Experiment gives unstrained PtTe2 (trigonal 1T (CdI2 type), P-3m1) a = 4.025, c = 5.224 Å (single crystal, X-ray diffraction). Calculations on platinum ditelluride (PtTe$_{2}$) (space group P$\bar{3}$m1) ((0001) in-plane biaxial strain of -0.8%) with DFT-r2SCAN (remark: doubtful) yield a unit-cell parameter c of 5.612 Å.

Calculations on Gd$_{3}$GaO (space group Pm$\bar{3}$m) with WC (remark: not the ground state) yield a magnetic moment of 4.3 Bohr magnetons per atom.

Calculations on KIrS$_{2}$ (space group R3m) with DFT-r2SCAN yield an electron band mass of 0.44 mₑ.

With DFT-PBEsol, we obtain for PbZn$_{4}$SSe$_{4}$ (space group I$\bar{4}$m2) a volume per atom of 24 Å^3/atom.

With PBEsol+D3(BJ), we obtain for BS (space group Fmm2) a lowest zone-centre optic mode frequency (negative when imaginary) of 190.7 cm-1.

With DFT-r2SCAN, we obtain for Zn$_{2}$AlBiO$_{6}$ (space group R3) a lattice parameter a of 5.187 Å, a unit-cell parameter c of 13.94 Å, a theoretical density of 7.096 g/cm^3, an average nearest-neighbor distance of 1.960 Å and a shortest Zn–neighbor distance in the first coordination shell of 2.003 Å.

Calculations on K2MgCl2I2 (space group I4/mmm) with SevenNet-0 (machine-learned potential) yield an elastic stiffness coefficient c$_{44}$ of 5.68 GPa, a Poisson's ratio from the Hill-averaged bulk and shear moduli of 0.304, a longitudinal acoustic velocity (polycrystalline average) of 3.114 km/s, an isotropic aggregate V$_{S}$ of 1.654 km/s and a Debye temperature from elastic constants of 170.9 K.

Calculations on SrAu2MgSn (space group I-4m2) with DFT-PBEsol yield a bulk modulus K of 67 GPa.

With r2SCAN+D3(BJ), we obtain for Y3B2 (space group R-3m) (on the lattice of Y3C2) a lowest zone-centre optic mode frequency (negative when imaginary) of 59.07 cm-1.

With DFT-PBEsol, we obtain for RbBe4As3 (space group P4/mmm) a hole effective mass (harmonic mean over directions) of 0.246 mₑ, a G$_{VRH}$ of 33.94 GPa, a Young's modulus E in the Hill approximation of 82.56 GPa, an elastic stiffness coefficient c$_{11}$ of 137.3 GPa and an elastic stiffness coefficient c$_{12}$ of 6.51 GPa.

In the lab, BaS (NaCl type, Fm-3m) shows a smallest direct gap of 3.94 eV (single crystal, 2 K, direct gap at X point). Calculations on barium sulphide (BaS) (space group P6$_{3}$/mmc) with HLE16 yield a calculated minimum direct energy gap of 3.594 eV.

Calculations on Y$_{2}$CoNiSe$_{6}$ (space group R$\bar{3}$) with AM05 yield a volume per atom of 19 Å^3/atom.

With DFT-r2SCAN, we obtain for Ni4Au (space group R-3m) (at 4 GPa) a volume per atom of 12 Å^3/atom.

With PET-OMat-S (machine-learned potential), we obtain for Ag2SnSeTe2 (space group Cmc21) a volume per atom of 32 Å^3/atom.

With HSE06+D3, we obtain for hexabromodisilane (SiBr$_{3}$) (space group R$\bar{3}$) (at 1 GPa) (remark: without LO-TO splitting) a maximum zone-center phonon frequency (no LO-TO splitting) of 565 cm-1.

Calculations on AcHgO$_{6}$I (space group P312) with DD-RSH-CAM yield a calculated minimum direct energy gap of 4.794 eV.

With WC, we obtain for HfCuIn (space group P6$_{3}$/mmc) (remark: doubtful: it includes the strain energy of another functional's geometry) a heat of formation of -0.2 eV per atom.

With DFT-PBEsol, we obtain for Ca$_{3}$Fe$_{2}$CuO$_{6}$ (space group C2/m) a volume per atom of 11 Å^3/atom.

With PET-MAD-S 1.6 (machine-learned potential), we obtain for AuInSn (space group P4$_{2}$/mmc) (remark: without LO-TO splitting) a maximum zone-center phonon frequency (no LO-TO splitting) of 140 cm-1.

Calculations on Ta$_{3}$In (space group Pm$\bar{3}$n) with LAK yield a calculated band gap E$_{g}$ of 0.0 eV.

With DFT-PBEsol, we obtain for Cs2PbBr4 (space group C2/m) (-1% biaxial strain in the (010) plane) a static relative permittivity of 12.

With DFT-PBEsol, we obtain for diindium pentatelluride (In$_{2}$Te$_{5}$) (space group I4/m) ((001) in-plane biaxial strain of -1.5%) (remark: without LO-TO splitting) a maximum zone-center phonon frequency (no LO-TO splitting) of 188 cm-1.

Calculations on Ti$_{4}$TaCo$_{3}$ (space group P4/mmm) (+0.8% strain applied along the [110] axis) with WC yield a DOS within ~0.2 eV of E$_{F}$ of 1.031 states/eV per atom.

In experiments on Ni2SiO4 (Fd-3m), the volume is 9.30 Å³/atom (296 K, diffraction). With rigid-ion Morse (force field), we obtain for gamma-nickel(II) orthosilicate a volume per atom of 9 Å^3/atom.